formula, space group, case, theory, remark, average volume per atom [Å3/atom], measured
InGa3Se3S, P3m1, +1% biaxial strain in the (0001) plane, r2SCAN+D3(BJ), -, 25, -
GaAlAs2, P-4m2, -, PBE+D3(BJ), -, 23, -
FeCoPdNi, Pmmm, -, EAM (force field), -, 12, -
Bi3SbSeTe5, Cm, -, PET-OMAD-S (machine-learned potential), -, 32, -
perovskite KFeF3, -, -, SevenNet-0 (machine-learned potential), not the ground state, 15, volume 13.98 Å³/atom (diffraction)
Si3C2Ge, Imm2, -, optB88-vdW, -, 14, -
HfZr2TiSi4, Pmm2, at a pressure of 3 GPa, PBEsol, -, 16, -
Si7Ge, P-43m, -, PBE, -, 21, -
tetragonal BaTiO3, P4mm, -1% biaxial strain parallel to (001), PBEsol, -, 13, unstrained BaTiO3 (P4mm): volume 12.86 Å³/atom (diffraction)
NbVWS8, Cm, at a pressure of 3 GPa, r2SCAN+D3(BJ), -, 24, -
Al2TeSe, R3m, -, LDA, -, 27, -
K3Bi, Fm-3m, at a pressure of 2 GPa, PET-OMat-S (machine-learned potential), -, 37, K3Bi (P63/mmc) at ambient pressure: volume 45.17 Å³/atom (diffraction)
In2B2N3As, Cm, at a pressure of 10 GPa, PBE, -, 12, -
Sr2LuNi3O8, P4/mmm, -, PBE+U, -, 12, -
Li3Pd, I4/mmm, -, r2SCAN, -, 15, Li3Pd (Fm-3m): volume 14.80 Å³/atom (diffraction)
WMo3, P2/m, -, PBEsol, -, 15, -